Calculated properties

ordered Ga₀.₈Al₀.₂As (Imm2), -2.25% uniaxial deformation along [100] | GFN1-xTB (tight binding) | volume per atom 23 Å³ per atom
MgCdZn2S4 (Cm) | MACE-MPA-0 (machine-learned potential) | volume per atom 22 Å³ per atom
TiGeO₄ (Cmmm), under biaxial strain of -0.8% in the (001) plane | optB88-vdW | volume per atom 10 Å³ per atom
HfZr₂GeO₈ (I4̄), under biaxial strain of -1% in the (001) plane | DFT (PBEsol) | volume per atom 11 Å³ per atom
Al₃P₂As (P3m1), +1% uniaxial deformation along [0001] | DFT (PBEsol) | volume per atom 21 Å³ per atom
TiO₂ (anatase) | GFN1-xTB (tight binding) | volume per atom 10 Å³ per atom [observed: volume 11.35 Å³/atom (298 K, diffraction)]
Sr₂TiPbO₆ (P4/mmm) | r2SCAN meta-GGA | volume per atom 14 Å³ per atom
Hf4WSi5 (R-3m), at 6 GPa | PW91 | volume per atom 18 Å³ per atom
KNaBeF4 (P63) | DFT (PBEsol) | volume per atom 15 Å³ per atom
Ag2HgGe (F-43m) | revPBE | volume per atom 20 Å³ per atom
LaLuF₆ (P2/m) | PET-MAD-S 1.6 (machine-learned potential) | volume per atom 16 Å³ per atom
ordered SnS₁.₇₅Se₀.₂₅ (R3m), +1% uniaxial deformation along [0001] | PET-OMAD-S+D3(BJ) (machine-learned potential) | volume per atom 22 Å³ per atom
Li₂AuP (P6₃/mmc), under biaxial strain of +2.4% in the (0001) plane | PBE+D4 | volume per atom 16 Å³ per atom
K2In2Cr2O7 (P-3m1) | PBE+U | volume per atom 25 Å³ per atom
L12 Pt3Ag (Pm-3m) | LAK | volume per atom 17 Å³ per atom [observed: volume 14.83 Å³/atom (diffraction)]
CaZn₃O₄ (Amm2) | r2SCAN meta-GGA | volume per atom 14 Å³ per atom
Ni₁₂Al₄C (P4/mmm) | DFT (PBE) | volume per atom 11 Å³ per atom
Hf₅NbC₆ (C2/m), under biaxial strain of +2.4% in the (001) plane | PET-OMAD-S (machine-learned potential) | volume per atom 12 Å³ per atom
delta-AuSn (P63/mmc), +2% uniaxial strain along [11-20] | LAK | volume per atom 25 Å³ per atom [observed: unstrained AuSn (P63/mmc): volume 22.35 Å³/atom (diffraction)]
MnRuO₃ (R3c), under biaxial strain of +2% in the (0001) plane | CHGNet 0.3.0 (machine-learned potential) | volume per atom 11 Å³ per atom
In₂GaPAs₂ (Cm), under biaxial strain of -2% in the (001) plane | DFT (PBEsol) | volume per atom 25 Å³ per atom
Ga3Al3NP5 (Cm) | MACE-MPA-0+D3(BJ) (machine-learned potential) | volume per atom 19 Å³ per atom
In2PtBi2 (C2/c), +3.6% biaxial strain in the (001) plane | PET-OMat-S (machine-learned potential) | volume per atom 28 Å³ per atom
CoNi2Si2 (I4/mmm), at 3 GPa | DFT (PBE) | volume per atom 12 Å³ per atom